{"compound": "C3Ge4PbTa6", "space_group": "No. 160", "method": "DFT-r2SCAN", "density [g/cm³]": 10.66, "mean distance to the nearest neighbour [Å]": 2.283, "lattice constant a [Å]": 3.217, "lattice constant c [Å]": 84.49, "mean distance from the Ta site to its first shell of neighbours [Å]": 2.426}
{"compound": "Hf4AuAsO2", "space_group": "P-6m2", "method": "DFT-r2SCAN", "density [g/cm³]": 13.54, "mean distance to the nearest neighbour [Å]": 2.399, "lattice constant a [Å]": 3.388, "lattice constant c [Å]": 12.56, "mean distance from the Hf site to its 3 nearest neighbours [Å]": 2.291}
{"compound": "CH4 (methane)", "space_group": "No. 217", "method": "HSE06+D3", "remark": "doubtful: the pseudopotential, basis or grid may have caused an error", "density [g/cm³]": 0.567}
{"compound": "BaSn2", "space_group": "P6/mmm", "method": "DFT-r2SCAN", "density [g/cm³]": 5.754, "mean distance to the nearest neighbour [Å]": 3.211, "lattice constant a [Å]": 5.045, "lattice constant c [Å]": 4.906, "mean distance from the Sn site to its 3 nearest neighbours [Å]": 2.913}
{"compound": "Ge2Te3", "space_group": "No. 62", "method": "r2SCAN+rVV10", "density [g/cm³]": 5.714, "mean distance to the nearest neighbour [Å]": 2.762, "lattice constant a [Å]": 9.577, "lattice constant b [Å]": 4.052, "lattice constant c [Å]": 15.82, "mean distance from the Te site to its 3 nearest neighbours [Å]": 2.817}
{"compound": "Ga2MgSrZn2", "space_group": "No. 164", "method": "DFT-r2SCAN", "density [g/cm³]": 5.127, "mean distance to the nearest neighbour [Å]": 2.721, "lattice constant a [Å]": 4.365, "lattice constant c [Å]": 7.500, "mean distance from the Zn site to its 7 nearest neighbours [Å]": 2.752}
{"compound": "CTe2 (carbon ditelluride)", "space_group": "No. 64", "method": "r2SCAN+D3(BJ)", "density [g/cm³]": 4.336, "mean distance to the nearest neighbour [Å]": 1.908, "lattice constant b [Å]": 6.343, "mean distance from the Te site to its first shell of neighbours [Å]": 1.908}
{"compound": "CrLiTe2", "space_group": "No. 166", "method": "DFT-r2SCAN", "density [g/cm³]": 4.456, "mean distance to the nearest neighbour [Å]": 2.654, "lattice constant a [Å]": 4.074, "lattice constant c [Å]": 24.44, "mean distance from the Li site to its 2 nearest neighbours [Å]": 2.617}
{"compound": "W4CoGaS8", "space_group": "F-43m", "method": "DFT-PBEsol", "density [g/cm³]": 7.901, "mean distance to the nearest neighbour [Å]": 2.217, "lattice constant a [Å]": 9.803, "mean distance from the W site to its 6 nearest neighbours [Å]": 2.458}
{"compound": "BeCu2GeS4", "space_group": "No. 42", "method": "DFT-HSE06", "density [g/cm³]": 4.043, "mean distance to the nearest neighbour [Å]": 2.190}
{"compound": "C2In4SSe", "space_group": "No. 82", "method": "DFT-r2SCAN", "density [g/cm³]": 5.759, "mean distance to the nearest neighbour [Å]": 2.305, "lattice constant a [Å]": 5.641, "lattice constant c [Å]": 10.77, "mean distance from the In site to its 2 nearest neighbours [Å]": 2.181}
{"compound": "CoO6WY2", "space_group": "No. 148", "system": "antiferromagnetic order between adjacent (0001) planes", "method": "DFT-r2SCAN", "density [g/cm³]": 7.352, "mean distance to the nearest neighbour [Å]": 2.040}
{"compound": "Fe2Pd8Ir", "space_group": "C2/m", "method": "DFT-r2SCAN", "density [g/cm³]": 12.00, "mean distance to the nearest neighbour [Å]": 2.645, "lattice constant a [Å]": 13.88, "lattice constant b [Å]": 3.901, "lattice constant c [Å]": 6.183, "β of the conventional cell [°]": 107.2}
{"compound": "FePTe", "space_group": "No. 14", "method": "DFT-r2SCAN", "density [g/cm³]": 7.159, "mean distance to the nearest neighbour [Å]": 2.329, "lattice constant a [Å]": 6.048, "lattice constant b [Å]": 5.938, "lattice constant c [Å]": 6.032, "β of the conventional cell [°]": 113.3}
{"compound": "CrGeO3", "space_group": "No. 51", "system": "non-spin-polarized", "method": "rVV10", "density [g/cm³]": 5.274, "mean distance to the nearest neighbour [Å]": 1.905}
{"compound": "AgN4Sr8", "space_group": "No. 166", "method": "DFT-r2SCAN", "density [g/cm³]": 3.804, "mean distance to the nearest neighbour [Å]": 2.656, "lattice constant a [Å]": 7.726, "lattice constant c [Å]": 21.91, "mean distance from the Ag site to its 6 nearest neighbours [Å]": 3.201}
{"compound": "K2TaBr6", "space_group": "Fm-3m", "system": "+1.2% uniaxial strain along [110]", "method": "DFT-r2SCAN", "density [g/cm³]": 4.239, "mean distance to the nearest neighbour [Å]": 2.813, "shortest distance from K to its first shell of neighbours [Å]": 3.699, "longest distance from K to its first shell of neighbours [Å]": 3.750, "mean transverse strain [%]": -0.338}
{"compound": "BCFeZr", "space_group": "No. 129", "method": "DFT-PBEsol", "remark": "not the ground state", "density [g/cm³]": 6.695, "mean distance to the nearest neighbour [Å]": 1.848, "lattice constant a [Å]": 3.322, "lattice constant c [Å]": 7.636, "mean distance from the Zr site to its 5 nearest neighbours [Å]": 2.329}
{"compound": "Cl6GaTl", "space_group": "No. 5", "method": "HSE06+D3", "density [g/cm³]": 3.810, "mean distance to the nearest neighbour [Å]": 2.402, "lattice constant a [Å]": 6.365, "lattice constant b [Å]": 11.01, "lattice constant c [Å]": 6.405, "β of the conventional cell [°]": 109.0}
{"compound": "VIr2", "space_group": "Cmcm", "method": "DFT-r2SCAN", "density [g/cm³]": 17.49, "mean distance to the nearest neighbour [Å]": 2.651, "lattice constant a [Å]": 2.735, "lattice constant b [Å]": 13.99, "lattice constant c [Å]": 4.322, "mean distance from the V site to its 12 nearest neighbours [Å]": 2.691}
{"compound": "MnS", "space_group": "P63/mmc", "method": "DFT-PBEsol", "remark": "not the ground state", "density [g/cm³]": 5.838, "mean distance to the nearest neighbour [Å]": 2.318, "lattice constant a [Å]": 3.168, "lattice constant c [Å]": 5.694, "mean distance from the S site to its 6 nearest neighbours [Å]": 2.318, "experiment": "MnS (halite type, Fm-3m): density = 4.076 g/cm³ (X-ray density)"}
{"compound": "F6LiNRb2", "space_group": "No. 225", "method": "DFT-HSE06", "density [g/cm³]": 3.842, "mean distance to the nearest neighbour [Å]": 2.068, "lattice constant a [Å]": 8.087, "mean distance from the Li site to its 6 nearest neighbours [Å]": 2.226}
{"compound": "O3PtSr", "space_group": "No. 194", "method": "DFT-HSE06", "density [g/cm³]": 7.820, "mean distance to the nearest neighbour [Å]": 2.153, "lattice constant a [Å]": 5.438, "lattice constant c [Å]": 5.484, "mean distance from the Pt site to its 6 nearest neighbours [Å]": 2.011}
{"compound": "ErPdBi", "space_group": "F-43m", "method": "DFT-PBEsol", "density [g/cm³]": 10.93, "mean distance to the nearest neighbour [Å]": 2.877, "lattice constant a [Å]": 6.644, "mean distance from the Bi site to its 4 nearest neighbours [Å]": 2.877, "experiment": "a = 6.595 Å (300 K, powder X-ray diffraction)"}